At the PBEsol level, O5Sc2Sr2 (P4/mmm, tetragonal) shows a modulus of rigidity (Hill average) of 30.25 GPa, a Hill-averaged Young's modulus of 83.79 GPa, a single-crystal elastic constant C11 of 175.8 GPa, a single-crystal elastic constant C12 of 172.2 GPa and a single-crystal elastic constant C13 of 66.88 GPa.
According to SevenNet-0 (machine-learned potential), Al2Ga3P4Sb (R3m, rhombohedral) has a modulus of rigidity (Hill average) of 25.49 GPa, a Hill-averaged Young's modulus of 68.02 GPa, a single-crystal elastic constant C11 of 108.2 GPa, a single-crystal elastic constant C12 of 51.50 GPa, a single-crystal elastic constant C13 of 45.47 GPa and a single-crystal elastic constant C33 of 114.6 GPa.
In experiments on Cu3Ti2 (I4/mmm), a = 3.13, c = 13.95 Å. According to r²SCAN, Cu3Ti2 (I4/mmm, tetragonal) has a crystal density of 6.948 g/cc, a mean nearest-neighbour distance of 2.589 Å, a lattice parameter a of 3.099 Å, a lattice constant c of 14.25 Å and an average distance from the Ti site to its 14 nearest neighbors of 2.799 Å.
According to LDA, XA-type CoFe2Si has a M_orb for the most magnetic atomic species of 0.024 μB.
According to r²SCAN, AcFeH6Li (P3m1, trigonal) (remark: doubtful) has a reciprocal of the direction-averaged inverse hole effective mass of 7.096 m_e.
At the r²SCAN level, Cu2Ru (Cmcm, orthorhombic) shows a Debye temperature derived from elastic moduli of 344.7 K.
According to r²SCAN, Cu2TaV3 (P1, triclinic) has a cell volume per atom of 14 Å3/atom.
At the r²SCAN level, Sb2SrZr (R-3m, rhombohedral) shows a formation energy per atom of -1.0 eV/atom.
According to LDA, InIr4TlU4 (P4/m, tetragonal) has a total magnetic moment per atom of 0.2 μB/atom.
At the r²SCAN level, In2Ga2AlSb5 (C2) shows a reciprocal of the direction-averaged inverse hole effective mass of 0.077 m_e and a total energy with respect to the I-4m2-ordered phase of -1.331 meV per atom.
According to PBEsol, LaO6PtSb (P312, trigonal) (-1.6% biaxial strain in the (10-10) plane) has a cell volume per atom of 14 Å3/atom.
According to LDA, Ca2Ir2Al (Immm) has a density of electronic states g(E) within roughly 0.2 eV on either side of the Fermi level of 0.429 states/eV per atom.
According to vdW-DF3-opt2, CoPb8 (P-62m, hexagonal) has a cell volume per atom of 28 Å3/atom.
At the PBEsol level, Pb4GeS2Se3 (R3m) (on the lattice of Pb4SnS2Se3) (remark: doubtful: the gap is so narrow that the bands may be inverted) shows an electron band mass of 0.13 m_e.
According to PBEsol, Br2CaCl2Rb2 (I4/mmm, tetragonal) (remark: without LO-TO splitting) has a maximum zone-center phonon frequency (no LO-TO splitting) of 296 cm⁻¹.
According to r²SCAN, stannite Cu2GeTe4Zn (+2.25% shear strain between [001] and [100]) has a mean nearest-neighbour distance of 2.574 Å, a shortest Cu nearest-neighbour distance of 2.548 Å and a distance from Cu to its farthest first-shell neighbor of 2.561 Å.
According to r²SCAN+rVV10, Al3Fe2Pt (P4/mmm, tetragonal) (+2% uniaxial strain along [100]) has a density of electronic states g(E) within roughly 0.2 eV on either side of the Fermi level of 0.527 states/eV per atom, a spin polarization around the Fermi energy of -50.41 % and a largest local magnetic moment (spin contribution) of 0.336 μB.
At the PBEsol level, In4N2PSb (I-4, tetragonal) shows a reflectivity R(λ = 589 nm) of 38.51 %, an index of refraction at 589 nm of 3.537, an extinction coefficient κ (λ = 589 nm) of 1.557, an index of refraction at 193 nm of 1.630 and an extinction coefficient κ (λ = 193 nm) of 2.205.
At the r²SCAN+rVV10 level, Cl6In2Ti (P-3m1, trigonal) shows a lattice parameter a of 6.816 Å, a lattice constant c of 5.643 Å, a crystal density of 3.585 g/cc and a mean nearest-neighbour distance of 2.534 Å.
At the PBEsol level, Nd2FeCrO6 (P4/mmm) shows a total magnetic moment per atom of 1.2 μB/atom.
According to r²SCAN, OTa6 (C2/m, monoclinic) (at 9 GPa) has a distance from O to its farthest first-shell neighbor of 2.289 Å and a dilatation ΔV/V of -3.744 %.
According to r²SCAN0, AsGe2Mg2P3 (Pm, monoclinic) has a cell volume per atom of 23 Å3/atom.
In experiments on FRb (Fm-3m), the band gap is 10.3 eV. According to vdW-DF-C09, rock-salt FRb (Fm-3m, cubic) has a calculated min. direct gap of 5.873 eV.
According to PBEsol, Ag3Hf4Ru (P4/mmm, tetragonal) has a single-crystal elastic constant C33 of 151.1 GPa, a single-crystal elastic constant C44 of 60.21 GPa, an isotropic Poisson ratio (VRH) of 0.403, a longitudinal sound speed in the polycrystalline material of 3.768 km/s, a transverse elastic wave velocity in the polycrystal of 1.522 km/s and a Debye temperature derived from elastic moduli of 194.6 K.
At the LDA level, S8SnVW2 (Imm2, orthorhombic) (-2.25% biaxial strain in the (010) plane) shows a total magnetic moment per atom of 0.1 μB/atom.
At the r²SCAN level, BiCa2O6Pb (R3, rhombohedral) (-1.5% biaxial strain in the (10-10) plane) shows a cell volume per atom of 14 Å3/atom.
According to AM05, MnPd2 (C2/m, monoclinic) (remark: doubtful: it includes the strain energy of another functional's geometry) has a formation energy per atom of -0.2 eV/atom.
At the HSE06+D3(BJ) level, ordered TiSe1.5Te0.5 (P-6m2, hexagonal) shows a density of electronic states g(E) within roughly 0.4 eV on either side of the Fermi level of 0.286 states/eV per atom.
According to r²SCAN, Co2Ta (Fd-3m, cubic) (-1.5% biaxial strain in the (001) plane) has a density of electronic states g(E) within roughly 0.2 eV on either side of the Fermi level of 0.784 states/eV per atom, a spin polarization around the Fermi energy of 22.57 % and a largest local magnetic moment (spin contribution) of 1.495 μB.
According to PET-OMat-S (machine-learned potential), Au2CoIn2 (P-3m1, trigonal) has a single-crystal elastic constant C11 of 84.57 GPa, a single-crystal elastic constant C12 of 82.71 GPa, a single-crystal elastic constant C13 of 50.27 GPa, a single-crystal elastic constant C33 of 116.6 GPa and a single-crystal elastic constant C44 of 16.39 GPa.
At the r²SCAN level, Al2Co6Fe3In (Immm, orthorhombic) (-1.5% uniaxial strain along [100]) shows a density of electronic states g(E) within roughly 0.4 eV on either side of the Fermi level of 0.477 states/eV per atom, a spin polarization around the Fermi energy of -22.64 %, a largest local magnetic moment (spin contribution) of 2.990 μB, a strain energy Es of 2.182 meV per atom and a uniaxial tensile stress (negative in compression) of -4.040 GPa.
According to LDA, C3I3N3 (R-3c, rhombohedral) (at 1.5 GPa) has an electron band mass of 0.70 m_e.